Benchmark for C5H4INO (P21/c)

### Volume
| source | value | notes |
|---|---|---|
| r2SCAN+rVV10 | 12.78 Å³/atom | calculated |
| experiment | 13.63 Å³/atom | 295 K, diffraction |